Formula & Symmetry & Case & Functional & Remark & Result & lab value \\
\hline
NaLi$_2$Sb & Fm$\bar{3}$m & neutral Na antisite on the Li site (Na$_{\mathrm{Li}}$), 32-atom simulation cell & HSE06 & - & calculated largest spacing between adjacent energy levels near the Fermi level 1.244 eV; calculated ε(lowest unoccupied) − ε(highest occupied) 1.244 eV & - \\
MgZn$_5$Se$_2$Te$_4$ & P3m1 & neutral Mg antisite on the Se site (Mg$_{\mathrm{Se}}$) (site 2 of 2), 36-atom simulation cell & mTASK & doubtful & calculated largest spacing between adjacent energy levels near the Fermi level 0.462 eV & - \\
In$_3$Ga$_4$P$_6$As & Cm & - & HSE06 & - & calculated largest spacing between adjacent energy levels near the Fermi level 1.772 eV; calculated ε(lowest unoccupied) − ε(highest occupied) 1.772 eV & - \\
Ga$_3$P$_2$As & P3m1 & Ge on the Ga site (Ge$_{\mathrm{Ga}}$) (site 4 of 6), sublattice concentration 1/18 & HSE06 & - & calculated largest spacing between adjacent energy levels near the Fermi level 0.924 eV; calculated ε(lowest unoccupied) − ε(highest occupied) 0.000 eV; maximum local spin moment 0.119 Bohr magnetons & - \\
Ga$_2$Te$_5$ & I4/m & - & r2SCAN+rVV10 & - & calculated largest spacing between adjacent energy levels near the Fermi level 1.153 eV; calculated ε(lowest unoccupied) − ε(highest occupied) 1.153 eV & Ga2Te5 (I4/m): smallest direct gap = 1.36 eV (film, optical absorption corrected for scattering) \\
BaSrCu$_2$S$_2$F$_2$ & P4mm & neutral vacancy on the F sublattice (V$_{\mathrm{F}}$), 32-atom simulation cell & WC & doubtful: a missing or small moment may come from starting with too little spin, or none & calculated largest spacing between adjacent energy levels near the Fermi level 0.978 eV; calculated ε(lowest unoccupied) − ε(highest occupied) 0.000 eV & - \\
ZnMoO4 & P2/c & Br substituting for O (2-fold site), 1 in 16 & HSE06 & - & calculated largest spacing between adjacent energy levels near the Fermi level 2.261 eV; calculated ε(lowest unoccupied) − ε(highest occupied) 2.261 eV; net spin magnetic moment per cell 1 Bohr magnetons & ZnMoO4 (P2/c): optical gap = 3.17 eV (at an unstated temperature, by optical absorption, on a powder of microcrystals) \\
AgAlSiTe$_4$ & I$\bar{4}$ & neutral interstitial Te (Te$_{\mathrm{i}}$), 35-atom simulation cell & PBEsol & - & calculated largest spacing between adjacent energy levels near the Fermi level 0.636 eV; calculated ε(lowest unoccupied) − ε(highest occupied) 0.636 eV & - \\